DFT results

With GFN1-xTB (tight binding), we obtain for Ge7C in Cm a volume of 21.3 Å³/atom.
With HSE12s, we obtain for AgCu3Ir in Cm, monoclinic ((001) plane strained biaxially by +3.6%) a volume of 14.2 Å³/atom.
With r²SCAN, we obtain for Al3AsInN2P in Pmm2, orthorhombic a volume of 16.5 Å³/atom.
Calculations on Au4Hf in I4/m, tetragonal (uniaxial strain ε = +0.5% along [001]) with r²SCAN yield a volume of 17.8 Å³/atom.
With r²SCAN, we obtain for PdSbV in F-43m, cubic (P = 2.5 GPa) a volume of 19.3 Å³/atom.
Calculations on CdPd3 in Pmm2, orthorhombic with GGA-PBEsol yield a volume of 15.5 Å³/atom.
With BLYP, we obtain for Al2HfMgO6 in R3, rhombohedral a volume of 10.2 Å³/atom.
Calculations on Bi2IrLiO6 in R3, rhombohedral with PET-OMat-S (machine-learned potential) yield a volume of 13.2 Å³/atom.
Calculations on PdRh2 in Immm, orthorhombic with LDA yield a volume of 13.6 Å³/atom.
Calculations on B2Ga2NSr in I4/mmm, tetragonal with MS2 yield a volume of 13.4 Å³/atom.
With r2SCAN+SOC, we obtain for Pb4GeSn3 in Amm2 (-0.8% biaxial strain in the (010) plane) a volume of 36.5 Å³/atom.
With MS0, we obtain for Nb3Rh in Fm-3m, cubic a volume of 16.5 Å³/atom. Experimentally, Nb3Rh (Pm-3n) has a volume of 16.73 Å³/atom (diffraction).
With r2SCAN+D3(BJ)-ATM+SOC, we obtain for Cu2Ga2HfMg in P-3m1, trigonal a volume of 15.7 Å³/atom.
With N12, we obtain for Al2SiSnSr in P3m1, trigonal a volume of 23.9 Å³/atom.
Calculations on Pb3S4Sb2Te2 in R-3m, rhombohedral with rVV10 yield a volume of 29.1 Å³/atom.
With OFR2, we obtain for Ag3AsSe4 in P-43m, cubic a volume of 25.5 Å³/atom.
Calculations on Heusler MnIr2Al in Fm-3m with vdW-DF2 yield a volume of 14.8 Å³/atom.
Calculations on InNNi3 in Pm-3m, cubic with AM05+U yield a volume of 11.1 Å³/atom.
With rMS-RPBEl, we obtain for In2TlAl2Sb5 in Imm2 a volume of 33.7 Å³/atom.
Calculations on NbNiTa in Ima2, orthorhombic with GGA-PBEsol yield a volume of 15.2 Å³/atom.
With PET-OMat-S (machine-learned potential), we obtain for Nb4AlGeC2 in P-6m2 a volume of 14.7 Å³/atom.
With PBEsol+D3(BJ), we obtain for AlGa2N3 in I-4m2, tetragonal a volume of 11.0 Å³/atom.
With rev-vdW-DF2, we obtain for Co2PSiY in I4mm, tetragonal a volume of 14.0 Å³/atom.
Calculations on kesterite CdCu2GeSe4 in I-4, tetragonal with HSE yield a volume of 23.5 Å³/atom.